DFT results

Crystal & Space group & System & Theory & Remark & Result & expt. \\
\hline
rhombohedral Au2AsSe & #166 & - & r2SCAN+SOC & - & mean density of states in a window of roughly ±0.2 eV centred on EF 0.428 states/eV per atom; Fermi velocity averaged over the Fermi surface 8.255 10⁵ m/s & - \\
triclinic C9H8BrNO2 & #2 & at 4 GPa & GGA-PBEsol & - & theoretical minimum vertical band gap 1.622 eV & - \\
monoclinic HfSe3 & #11 & -1.5% uniaxial strain along [010] & HSE06+D3 & - & a-axis length 5.379 Å; length of lattice vector b 3.654 Å; c 9.644 Å; crystallographic density Dx 7.338 g/cc; average nearest-neighbour interatomic distance 2.516 Å; shortest Se nearest-neighbour distance 2.345 Å & HfSe3 (P21/m): a = 5.379 Å (295 K, powder X-ray diffraction, on the paper's own axes) \\
tetragonal GeCO4 & #82 & - & vdW-DF2 & - & volume 11.7 A^3/atom & - \\
rhombohedral AlGa6N3P4 & #160 & - & PET-OMat-S (machine-learned potential) & - & GH 55.45 GPa; Hill-averaged Young's modulus 138.8 GPa; second-order elastic constant C11 163.1 GPa; second-order elastic constant C12 51.40 GPa; second-order elastic constant C13 47.94 GPa; second-order elastic constant C33 222.3 GPa & - \\
monoclinic GaInLiNaS4 & #5 & - & GGA-PBEsol & - & electron effective mass m* 0.30 m₀ & - \\
monoclinic Ni3HfSi4 & #6 & - & DFT-LDA & - & mean density of states in a window of roughly ±0.2 eV centred on EF 0.391 states/eV per atom & - \\
HgZn3S4 & P-43m & P-43m order & Stillinger-Weber (force field) & - & volume 21.2 A^3/atom & - \\
monoclinic Pd3Ni3Co2 & #10 & +2% uniaxial strain along [010] & GGA-PBEsol & - & mean density of states in a window of roughly ±0.2 eV centred on EF 1.185 states/eV per atom; spin polarization near the Fermi level -71.14 %; highest spin moment of any atom 1.849 μ_B; E_strain 3.236 meV per atom; uniaxial tensile stress (negative in compression) 3.975 GPa & - \\
tetragonal AgSr5 & #123 & - & r2SCAN+SOC & - & mean density of states in a window of roughly ±0.2 eV centred on EF 1.073 states/eV per atom & - \\
tetragonal Ag6CaGe2 & #123 & -2% biaxial strain in the (001) plane & r²SCAN & - & a-axis length 4.265 Å; c 9.334 Å; crystallographic density Dx 8.143 g/cc; average nearest-neighbour interatomic distance 2.700 Å; distance from Ag to its farthest first-shell neighbor 3.465 Å; strain perpendicular to the (001) plane 2.914 % & - \\
monoclinic HgNaSe & #12 & +1% uniaxial strain along [001] & HSE & doubtful & electron effective mass m* 0.35 m₀ & - \\
tetragonal HgCuAgGeTe4 & #82 & - & HSE & - & theoretical minimum vertical band gap 0.232 eV & - \\
tetragonal MgCu2GeSe4 & #82 & - & PET-OMAD-S (machine-learned potential) & - & formation enthalpy -0.46 eV/atom & - \\
Ag4IrPtNi2Al8 & Fmm2 & - & GGA-PBEsol & - & volume 14.7 A^3/atom & - \\
rhombohedral Zn6MgTe7 & #160 & - & vdW-DF2 & doubtful: it includes the strain energy of another functional's geometry & formation enthalpy -0.49 eV/atom & - \\
tetragonal Pd4W & #87 & - & EAM (force field) & - & incompressibility 159 GPa & - \\
triclinic C8H7BrO2 & #2 & at 8 GPa & DFT-LDA & - & electron effective mass m* 3.08 m₀ & - \\
hexagonal AlPd2Zr & #194 & - & HSE & doubtful: it includes the strain energy of another functional's geometry & formation enthalpy -0.99 eV/atom & - \\
monoclinic SbAlO3 & #8 & on the lattice of SbGaO3 & r²SCAN & - & theoretical band gap Eg 3.25 eV & - \\
rhombohedral AuLiBr2 & #166 & - & RPA@r2SCAN & - & formation enthalpy -0.98 eV/atom & - \\
tetragonal Al2Co4MoTa & #123 & +1.5% biaxial strain in the (001) plane & r²SCAN & - & mean density of states in a window of roughly ±0.2 eV centred on EF 0.304 states/eV per atom; spin polarization near the Fermi level 94.19 %; highest spin moment of any atom 1.253 μ_B & - \\
orthorhombic Zn2Cd2SeTe3 & #38 & - & r²SCAN & - & formation enthalpy -0.59 eV/atom & - \\
tetragonal Al4Ni2CoIr & #107 & - & r²SCAN & - & second-order elastic constant C33 216.3 GPa; second-order elastic constant C44 138.2 GPa; Poisson's ratio (Voigt–Reuss–Hill average) 0.337; polycrystalline P-wave velocity 5.994 km/s; polycrystalline shear wave velocity 2.974 km/s; θD^el 432.2 K & - \\